DFT results

Task: estimate the DFT (PBEsol) result for MoGe2 (Pnma) (+1.5% biaxial strain in the (001) plane).
Answer: density of electronic states g(E) within roughly 0.4 eV on either side of the Fermi level 0.147 states/eV per atom, strain energy 7.339 meV/atom and average in-plane normal stress (+ tensile, − compressive) 5.068 GPa

Task: estimate the DFT (PBE) result for CsHfF3 (Pm-3m).
Answer: density of electronic states g(E) within roughly 0.4 eV on either side of the Fermi level 0.823 states/eV per atom, single-crystal elastic constant C11 111.2 GPa, single-crystal elastic constant C12 40.82 GPa and single-crystal elastic constant C44 -7.08 GPa

Task: estimate the r2SCAN meta-GGA result for TaNbVN3 (P3m1).
Answer: density of electronic states g(E) within roughly 0.4 eV on either side of the Fermi level 0.271 states/eV per atom

Q: What does DFT (PBEsol) give for PtSi5C5Sn (P3m1)?
A: The density of electronic states g(E) within roughly 0.4 eV on either side of the Fermi level is 0.120 states/eV per atom.

Q: What does optB88-vdW give for Nb5Ti3N8 (P2/m) (under uniaxial strain of -2% in the [010] direction) (remark: doubtful: the average over energy may be far from the value at the Fermi level itself, and can even change the other way)?
A: The density of electronic states g(E) within roughly 0.4 eV on either side of the Fermi level is 0.448 states/eV per atom.

When unstrained MnPt (P4/mmm) is measured, the ordered moment is 4.3 μB (powder, for Mn, 295 K, neutron diffraction).
Task: estimate the DFT (PBE) result for MnPt (P4/mmm) (under biaxial strain of +1% in the (001) plane) (remark: doubtful: the run may have ended in a false, metastable or unconverged electronic or spin state).
Answer: density of electronic states g(E) within roughly 0.4 eV on either side of the Fermi level 0.444 states/eV per atom, highest spin moment of any atom 4.087 μB, strain energy 1.567 meV/atom and average in-plane normal stress (+ tensile, − compressive) 1.672 GPa

Task: estimate the WC result for TiPtNi2Si8 (Cmmm).
Answer: density of electronic states g(E) within roughly 0.4 eV on either side of the Fermi level 0.415 states/eV per atom

Q: What does r2SCAN meta-GGA give for Ta4Co7Ag (C2/m)?
A: The density of electronic states g(E) within roughly 0.4 eV on either side of the Fermi level is 1.205 states/eV per atom.

Q: What does RPBE give for PbGeSi (P3m1)?
A: The density of electronic states g(E) within roughly 0.4 eV on either side of the Fermi level is 0.208 states/eV per atom.

Q: What does r2SCAN meta-GGA give for In (R-3m)?
A: The density of electronic states g(E) within roughly 0.4 eV on either side of the Fermi level is 0.405 states/eV per atom.

Experimentally, TiFe2 (P63/mmc) has an ordered moment of 1.4 μB (for Fe, the largest, on the 6h site, at 4 K).
Task: estimate the RPBE result for C14 TiFe2 (biaxially strained by -2.4% in the (0001) plane, cell otherwise fixed) (remark: doubtful).
Answer: density of electronic states g(E) within roughly 0.4 eV on either side of the Fermi level 1.109 states/eV per atom, electron spin polarization in an energy window around EF -8.88 %, highest spin moment of any atom 1.714 μB, strain energy 16.94 meV/atom and average in-plane normal stress (+ tensile, − compressive) -8.386 GPa

Task: estimate the DFT (PBEsol) result for Ga2NAs (Cm) (on the lattice of Ga2NP).
Answer: density of electronic states g(E) within roughly 0.4 eV on either side of the Fermi level 0.055 states/eV per atom

Q: What does DFT (PBE) give for Hf3Si4Ge7 (Cm)?
A: The density of electronic states g(E) within roughly 0.4 eV on either side of the Fermi level is 0.398 states/eV per atom.

Task: estimate the MS2 result for Ir6Li6Zn2SnGe (Fmm2).
Answer: density of electronic states g(E) within roughly 0.4 eV on either side of the Fermi level 0.403 states/eV per atom

Q: What does DFT (PBEsol) give for Ta6ZrC7 (Immm)?
A: The density of electronic states g(E) within roughly 0.4 eV on either side of the Fermi level is 0.304 states/eV per atom.

Q: What does r2SCAN meta-GGA give for TiIr3O8 (P2/m) (under uniaxial strain of +2% in the [001] direction)?
A: The density of electronic states g(E) within roughly 0.4 eV on either side of the Fermi level is 0.394 states/eV per atom.

Task: estimate the DFT (PBEsol) result for Co3Ni2Si10 (C2/m) (under uniaxial strain of +1% in the [001] direction).
Answer: density of electronic states g(E) within roughly 0.4 eV on either side of the Fermi level 0.216 states/eV per atom, strain energy 1.114 meV/atom and uniaxial stress (tension positive) 2.833 GPa

Task: estimate the DFT (PBE) result for pyrite-type PtBi2 (Pa-3).
Answer: density of electronic states g(E) within roughly 0.4 eV on either side of the Fermi level 0.407 states/eV per atom

Task: estimate the r2SCAN+D3(BJ) result for As (Im-3m).
Answer: density of electronic states g(E) within roughly 0.4 eV on either side of the Fermi level 0.502 states/eV per atom and relative energy E_rel (reference: Pm-3m structure) 448.9 meV/atom

Task: estimate the DFT (PBE) result for Ti6CN5 (P2/m) (under biaxial strain of +1.6% in the (001) plane).
Answer: density of electronic states g(E) within roughly 0.4 eV on either side of the Fermi level 0.387 states/eV per atom

Task: estimate the DFT (PBEsol) result for orthorhombic PdGe.
Answer: density of electronic states g(E) within roughly 0.4 eV on either side of the Fermi level 0.287 states/eV per atom

Q: What does DFT (PBEsol) give for NbCr2RuCN (Pm)?
A: The density of electronic states g(E) within roughly 0.4 eV on either side of the Fermi level is 0.697 states/eV per atom.

Q: What does rVV10 give for PbZrCl6 (Pmma) (remark: doubtful)?
A: The density of electronic states g(E) within roughly 0.4 eV on either side of the Fermi level is 0.323 states/eV per atom.

Task: estimate the r2SCAN+D3(BJ) result for InBP2 (R3).
Answer: density of electronic states g(E) within roughly 0.4 eV on either side of the Fermi level 0.139 states/eV per atom

Task: estimate the DFT (PBE) result for InGaTeSe (P2/m).
Answer: density of electronic states g(E) within roughly 0.4 eV on either side of the Fermi level 0.391 states/eV per atom

Task: estimate the DFT (PBE) result for ZrTi3S8 (C222) (under biaxial strain of -1.5% in the (001) plane).
Answer: density of electronic states g(E) within roughly 0.4 eV on either side of the Fermi level 0.224 states/eV per atom, strain energy 2.476 meV/atom and average in-plane normal stress (+ tensile, − compressive) -1.117 GPa

Q: What does DFT-LDA give for V2WMoS8 (Pmm2) (+1.5% biaxial strain in the (010) plane) (remark: doubtful)?
A: The density of electronic states g(E) within roughly 0.4 eV on either side of the Fermi level is 0.456 states/eV per atom.

Task: estimate the rev-vdW-DF2 result for Si6Ge5Sn (P3m1) (uniaxial strain ∥ [0001]: +2%, transverse dimensions constant).
Answer: density of electronic states g(E) within roughly 0.4 eV on either side of the Fermi level 0.077 states/eV per atom

Q: What does DFT (PBEsol) give for ZrCr2MoN4 (P3m1) (P3m1 chemical order, 6% hetero-pairs) (remark: doubtful: the run may have ended in a false, metastable or unconverged electronic or spin state)?
A: The density of electronic states g(E) within roughly 0.4 eV on either side of the Fermi level is 0.593 states/eV per atom and the configurational energy relative to the ordered P3m1 structure containing 12% unlike pairs is 7.768 meV/atom.

Task: estimate the DFT (PBEsol) result for Cd6SSe3Te2 (C2/m).
Answer: density of electronic states g(E) within roughly 0.4 eV on either side of the Fermi level 0.269 states/eV per atom

Task: estimate the r2SCAN meta-GGA result for Hf3TiAl2C2 (P-3m1) (+0.75% biaxial strain in the (0001) plane).
Answer: density of electronic states g(E) within roughly 0.4 eV on either side of the Fermi level 0.306 states/eV per atom, strain energy 1.922 meV/atom and average in-plane normal stress (+ tensile, − compressive) 2.546 GPa

Q: What does WC give for Mn2FePd9 (P4/mmm) (on the lattice of Mn2FeNi9)?
A: The density of electronic states g(E) within roughly 0.4 eV on either side of the Fermi level is 0.764 states/eV per atom, the electron spin polarization in an energy window around EF is 13.90 % and the highest spin moment of any atom is 3.269 μB.